formula, space group, case, theory, remark, calculated band gap [eV], experiment
Rb4TeSSe4, "Cm, No. 8", under biaxial strain of +1.6% in the (100) plane, GLLB-SC, -, 2.01, -
In2Cu2Te3S, "C2, No. 5", uniaxially strained by +1.6% along [001], DFT (LDA), doubtful: the gap is so narrow that the bands may be crossed or inverted, 0.09, -
InTi4N2S, "P-6m2, No. 187", "(11-20) biaxial strain, ε∥ = +2.4%, ε⊥ = 0", DFT-HSE06, -, 0.00, -
Cs2MgSnTe4, I-42m, -, DFT-r2SCAN, -, 1.49, -
Al5NbTi6, "Cmmm, No. 65", under biaxial strain of +2.4% in the (010) plane, r2SCAN+SOC, -, 0.00, -
Y4Si5Ge3, C2, on the lattice of Y4Sn3Si5, DFT-r2SCAN, -, 0.00, -
IrHfLiSi, "F-43m, No. 216", -, r2SCANh, -, 2.55, -
tetradecafluoropentacene (C22F14), "P2_1/c, No. 14", under biaxial strain of -3% in the (010) plane, HSE12, -, 1.46, "C22F14 (P21/c): band gap 2.5 eV (film, 10 nm)"
α-tetrathiafulvalene (C6H4S4), -, at 6 GPa, PBEsol+D3(BJ), -, 0.73, -
GeSc2S4, "F222, No. 22", -, DFT-PBEsol, doubtful: it relaxed to a cell whose proportions differ from the given one's by over 8%, 0.24, -
ordered Cd0.5Hg0.5S, "R3m, No. 160", -, ωB97X, -, 5.43, -
BiCo2MgO6, "R3, No. 146", -, DFT-PBEsol, -, 0.00, -
Ni7Ge, P-6m2, +1.2% biaxial strain in the (0001) plane, DFT-PBEsol, -, 0.00, -
AlGa6BN4As4, "P1, No. 1", under biaxial strain of +3% in the (001) plane, B3LYP, -, 0.25, -
ordered SnSe0.8Te0.2, "I4/mmm, No. 139", -, DFT (LDA), -, 0.00, "SnSe0.8Te0.2 (alloy, Pnma): optical gap 0.6 eV (298 K, Te content approximately 20%, near solubility limit)"
Sn3PdAu3, "R-3, No. 148", -, rev-vdW-DF2, -, 0.00, -